DFT results

Task: estimate the HSE result for tetragonal Li2EuSiS4 (I-42m, no. 121).
Answer: computed energy band gap 2.63 eV

Task: estimate the HSE result for monoclinic InAl7N8 (Cm, no. 8).
Answer: computed energy band gap 4.57 eV

Q: What does DD-r²SCANH with spin-orbit coupling give for double perovskite Ba2InTaO6?
A: The computed energy band gap is 6.76 eV.

Task: estimate the an optimally tuned hybrid with spin-orbit coupling result for monoclinic BiScO3 (C2/c, no. 15).
Answer: computed energy band gap 3.94 eV

Task: estimate the DD-RSH-CAM with spin-orbit coupling result for rhombohedral LuCuO2 (R-3m, no. 166).
Answer: computed energy band gap 4.81 eV

Task: estimate the HSE result for orthorhombic PrLuSe3 (Cmcm, no. 63) (remark: 4f levels left out).
Answer: computed energy band gap 1.13 eV
Measurements on PrLuSe3 (Cmcm) find a band gap of 1.56 eV (powder, diffuse reflectance).

Q: What does HSE give for rhombohedral BaSnF6 (R-3, no. 148)?
A: The computed energy band gap is 7.57 eV.

Q: What does r²SCAN+U give for triclinic Na5Fe3As2O10 (P1, no. 1)?
A: The computed energy band gap is 1.49 eV.

Q: What does HSE give for monoclinic Mg2HgTe3 (Cc, no. 9)?
A: The computed energy band gap is 2.01 eV.

Q: What does r²SCAN give for Ho3Ni6Al2 (Im-3m) (remark: 4f levels left out)?
A: The computed energy band gap is 0.00 eV.

Q: What does r²SCAN+U give for SrV3O7 (Pmmn)?
A: The computed energy band gap is 2.18 eV.

Task: estimate the HSE result for monoclinic Hg2CdTe3 (Cc, no. 9).
Answer: computed energy band gap 0.41 eV

Q: What does TASK give for cubic KTaO3?
A: The computed energy band gap is 3.20 eV.
In experiments on KTaO3 (Pm-3m), the band gap is 3.57 eV (cubic perovskite, electroreflectance).

Task: estimate the DD-RSH-CAM with spin-orbit coupling result for rhombohedral Cs2LiAl3F12 (R-3m, no. 166).
Answer: computed energy band gap 13.95 eV

Q: What does TASK give for MgZnSn2Sb4 (I-4)?
A: The computed energy band gap is 0.80 eV.

Q: What does HSE give for LuCuW2O8 (P2/c)?
A: The computed energy band gap is 2.01 eV.